{"compound": "(201)-oriented O4 Pb3 Zn1 surface", "space_group": "P213", "method": "DFT-r2SCAN", "γ_surf [J/m²]": 0.40}
{"compound": "Bi2 Ca1 Mg2", "space_group": "P-3m1", "system": "temperature: 300", "experimental value": "thermal conductivity 2.9 W/(m K) (polycrystal, 302 K, less the electrons' part)", "method": "DFT-HSE06", "phonon thermal conductivity along c at 300 K from Boltzmann transport calculations with the HSE06 hybrid functional [W m⁻¹ K⁻¹]": 4.62}
{"compound": "Se1 Tc1 Te1", "space_group": "F-43m", "method": "DFT-HSE06", "computed min. direct gap [eV]": 0.63}
{"compound": "Hf1 Nb3 O6", "space_group": "R-3", "method": "DFT-r2SCAN", "magnetization M [Bohr magnetons per atom]": 0.00}